First-principles data

β-cesium trichlorochromate(II)
functional: MACE-MPA-0 (machine-learned potential)
remark: not the ground state
volume: 30.1 Å³/atom
experimental value: CsCrCl3 (P63mc): volume = 28.38 Å³/atom (diffraction)

ordered W$_{0.5}$Mo$_{0.5}$O$_{3}$ (P4mm, #99), F substitutional on O (next to 1 Mo), 1 in 24
functional: DFT (PBEsol)
lattice constant a: 5.323 Å
lattice constant c: 3.917 Å
mean distance from the doped site to its nearest neighbour: 1.977 Å
change in volume per atom: -0.477 %

Te, (10-11) film, about 10 Å thick, with S for the outermost Te
functional: DFT-LDA
ionization energy: 5.52 eV

TaW$_{3}$S$_{4}$Se$_{4}$ (P3m1, #156), neutral Ta-on-W antisite defect (next to 6 Se), 36-atom cell
functional: PBE+D3(BJ)
remark: doubtful
density of states within about 0.4 eV of the Fermi level: 0.282 states/eV per atom

alpha-NaAlO2 (R-3m), (11-20) surface, 5.7 Å film
functional: CHGNet 0.3.0 (machine-learned potential)
surface energy: 0.78 J/m2

Pb$_{2}$SnS$_{2}$Te (P3m1, #156), neutral S self-interstitial, 24-atom cell, from the pure elements
functional: MACE-MPA-0 (machine-learned potential)
defect formation energy: 1.21 eV

Te2Se (P1)
functional: r2SCAN meta-GGA
remark: doubtful: it includes the strain energy of another functional's geometry
energy of mixing from Te and Se in the P3121 structure: -17.95 meV/atom

MgCdAl4O8 (F-43m)
functional: DFT (PBEsol)
mean electron mass: 0.34 m_e

TaN, (11-20) film, about 10 Å thick, with V for the outermost Ta
functional: DFT (PBE)
mean distance to the nearest neighbour: 2.136 Å
height between the outermost atoms: 8.439 Å
distance from a replaced site to the nearest atom of the rest of the film: 1.975 Å

zinc-blende germanium carbide (F$\bar{4}$3m, #216), Ga substitutional on C, 1 in 16
functional: revPBE+D3(BJ)
calculated widest gap near the Fermi level: 0.769 eV
calculated gap between filled and empty levels: 0.000 eV

zirconium silicon sulfide (P4/nmm, #129), neutral S vacancy, 24-atom cell, from the pure elements
functional: revPBE
remark: doubtful: it includes the strain energy of another functional's geometry
defect formation energy: 3.00 eV

ordered Hf$_{0.5}$Ti$_{0.5}$O$_{2}$ (Pc, #7), neutral O vacancy (next to 2 Hf and 2 Ti), 24-atom cell
functional: HSE06 hybrid DFT
remark: doubtful: a label or description may not fit the structure that was computed
calculated widest gap near the Fermi level: 2.853 eV
calculated gap between filled and empty levels: 1.662 eV
experimental value: Hf0.5Ti0.5O2 (orthorhombic, Pbcn): optical gap = 3.42 eV (film, annealed, indirect allowed transition, XPS Hf:Ti 0.38:0.62, optical absorption)

Cr$_{2}$AsPS$_{8}$, two-dimensional (2D) nanosheet
functional: r2SCAN meta-GGA
net moment: 0.50 μB/atom

gallium monophosphide, neutral Ga vacancy, 32-atom cell
functional: DFT (PBE)
remark: doubtful: the moment doesn't fit the electron count, so bands are partly filled on this k-mesh
calculated widest gap near the Fermi level: 1.311 eV
calculated gap between filled and empty levels: 0.000 eV
experimental value: undoped GaP (sphalerite, F-43m): band gap = 2.24 eV (298 K)

Zr$_{2}$TiSnN$_{4}$Cl$_{4}$ (Fmm2, #42)
functional: DFT-LDA
mean electron mass: 0.64 m_e

ordered In$_{0.6}$Al$_{0.4}$As (Imm2, #44)
functional: PBE+D3
hole mass (harmonic mean over directions): 0.337 m_e

ordered Ge$_{0.5}$Si$_{0.5}$O$_{2}$ (C222$_{1}$, #20), (110)-oriented surface, 15.0 Å film
functional: DFT-LDA
remark: doubtful: it includes the strain energy of another functional's geometry
surface energy: 0.99 J/m2

GeC$_{3}$Si$_{6}$ (Cm, #8)
functional: SevenNet-0 (machine-learned potential)
energy of formation: 0.30 eV/atom

Sn$_{3}$SSe$_{2}$ (P$\bar{3}$m1, #164), neutral Sn-on-S antisite defect, 24-atom cell, from the pure elements
functional: rev-vdW-DF2
remark: doubtful: it includes the strain energy of another functional's geometry
defect formation energy: 2.25 eV

ordered ZnSe$_{0.5}$Te$_{0.5}$ (P3m1, #156), (11$\bar{2}$0)-oriented surface, 4.2 Å film
functional: HSE06@PBE
ionization energy: 6.41 eV

HfWCN (P3m1, #156), (11$\bar{2}$0)-oriented surface, 5.9 Å film
functional: DFT-LDA
density of states within about 0.2 eV of the Fermi level: 0.540 states/eV per atom

trilithium arsenide (Fm$\bar{3}$m, #225), (110)-oriented surface, 19.5 Å film
functional: vdW-DF
remark: doubtful: it includes the strain energy of another functional's geometry
surface energy: 0.76 J/m2

GaInAsSb (R3m), (11-20) surface, 8.8 Å film
functional: PET-OMat-S (machine-learned potential)
surface energy: 0.29 J/m2

VCr$_{3}$B$_{3}$C (Amm2, #38), (010)-oriented surface, 7.3 Å film
functional: DFT (PBEsol)
remark: doubtful
work function: 4.59 eV

AuInSn (R-3m), (10-11) surface, 8.0 Å film
functional: DFT (PBE)
remark: doubtful: it includes the strain energy of another functional's geometry
surface energy: 0.55 J/m2

titanium(III) nitride, As substitutional on N, 1 in 16
functional: DFT-LDA
density of states within about 0.4 eV of the Fermi level: 0.416 states/eV per atom

Be3Cd2Zn2Te7 (R3m), As substituting for Te (site 1 of 7), 4.76% As
functional: DFT (PBEsol)
lattice constant a: 4.191 Å
lattice constant c: 73.59 Å
mean distance from the doped site to its 4 nearest neighbours: 2.350 Å
change in volume per atom: -1.488 %

thorium dodecaboride (Fm$\bar{3}$m, #225)
functional: r2SCAN meta-GGA
volume: 8.4 Å³/atom

(112̄0)-oriented Sc₂OSSe surface (P6₃mc, No. 186), 5.3 Å thick
functional: DFT (PBEsol)
electron affinity: 3.60 eV

Ag$_{2}$InSn (P4/mmm, #123)
functional: r2SCAN meta-GGA
density of states within about 0.4 eV of the Fermi level: 0.323 states/eV per atom

ordered InTe$_{0.5}$Se$_{0.5}$ (P6$_{3}$mc, #186), two-dimensional (2D) nanosheet, 3 layers
functional: r2SCAN meta-GGA
remark: doubtful
electron affinity: 4.15 eV

antifluorite disodium selenide
functional: DFT (PBEsol)
calculated band gap: 2.01 eV